Computed values

Formula & Space group & System & Theory & Result & expt. \\
\hline
F48KNbPd7Zn7 & P1 & - & PBEsol & bulk modulus B_0 31 GPa & - \\
AlF8LiMg2 & P-42_1m & - & r2SCAN & bulk modulus B_0 87 GPa & - \\
Ca3Mn8NaO16 & Pm & - & r²SCAN+U & net magnetization 0.00 μB/atom & - \\
FO12Y3Zr4 & R3 & interstitial H & derived from HSE06, and from the study of a defect (r²SCAN, against HSE06's band edges) & defect formation energy of hydrogen in the +1 charge state at the hydrogen donor transition level 1.94 eV & - \\
Al3GaN4 & Pmn2_1 & - & r²SCAN+rVV10 & formation enthalpy -1.43 eV/atom & - \\
Bi3S6Sb & P2_1/m & - & r²SCAN+D4 & formation enthalpy -0.40 eV/atom & - \\
Hf3N2 & Immm & - & r2SCAN & rigidity modulus 114 GPa; elastic modulus 290 GPa & - \\
Ba4PoS3 & C2/m & - & r²SCANh & computed minimum direct energy gap 2.49 eV; computed band gap with SOC 1.90 eV; density 4.90 g cm⁻³; ΔE vs. competing phases 49 meV atom⁻¹ & - \\
(210)-oriented Ge2Ir3Mg surface & Pnma & - & r2SCAN & surface energy per unit area 1.42 J/m2 & - \\
GeMg4S2 & Fd-3m & - & r2SCAN & rigidity modulus 17 GPa; elastic modulus 45 GPa & - \\
(10-1)-oriented Hf2MgN6Ti3 surface & C2/m & - & r2SCAN & surface energy per unit area 1.52 J/m2 & - \\
BiO4Sb & P-1 & - & r2SCAN & density 8.15 g cm⁻³; ΔE vs. competing phases 33 meV atom⁻¹; atomisation energy per atom 4.18 eV/atom & - \\
OsC2O2I2 & Cc & - & r²SCAN+rVV10 & net magnetization 0.00 μB/atom & - \\
Ca3Mg21Mn4O32 & Cmmm & - & r²SCAN+U & bulk modulus B_0 145 GPa & - \\
Ag2RbTe2 & I4/mmm & - & r2SCAN & density 5.93 g cm⁻³; ΔE vs. competing phases 30 meV atom⁻¹; density of states at the Fermi level 0.43 per eV per atom & - \\
SiTe8W4 & F-43m & neutral vacant Te site & r²SCAN+rVV10 & total magnetic moment change ΔM upon vacancy formation 0.00 μB & - \\
(001)-oriented H5Zr3 surface & C2/m & - & r2SCAN & surface energy per unit area 1.39 J/m2 & - \\
Li8Ti12B32F & R-3m & - & r2SCAN & density 3.37 g cm⁻³; ΔE vs. competing phases 20 meV atom⁻¹; atomisation energy per atom 5.98 eV/atom; density of states at the Fermi level 0.11 per eV per atom & - \\
(0001)-oriented N12Zr11 surface & P-3m1 & - & r2SCAN & surface energy per unit area 0.37 J/m2 & - \\
Hg3Cd8TcTe8Se4 & Cm & - & HSE06 & computed E_gap 1.02 eV & - \\
PdTeS & P3m1 & - & r²SCAN+rVV10 & exfoliation energy normalised by in-plane area 46.9 meV/Å²; exfoliation energy excluding the vdW contribution 24.9 meV/Å² & - \\
cooperite (PtS) & - & - & r²SCANh & cell volume per atom 18.6 Å³/atom & volume 18.36 Å³/atom (diffraction) \\
AcRhSi3 & C2/m & (10-6) surface & r2SCAN & surface energy per unit area 1.14 J/m2 & - \\
cubic O3PbZr & - & - & HSE06 & formation enthalpy -2.48 eV/atom & - \\